Computed values

Calculations on half-Heusler PdYbSb with LAK yield a volume of 24.9 Å^3/atom. In experiments on it, the volume is 22.42 Å³/atom (diffraction). Calculations on SnTeSe (space group P-3m1) (2 + 2 superlattice) with rev-vdW-DF2 yield a volume of 27.9 Å^3/atom. With MACE-MPA-0 (machine-learned potential), we obtain for HgBeSiGeAs4 (space group I-4) (3/3 superlattice) a volume of 22.7 Å^3/atom. With DFT (LDA), we obtain for In2SeSH2 (space group P1) (1 + 1 superlattice) (remark: doubtful: it relaxed to a cell whose proportions differ from the given one's by over 8%) a volume of 21.5 Å^3/atom.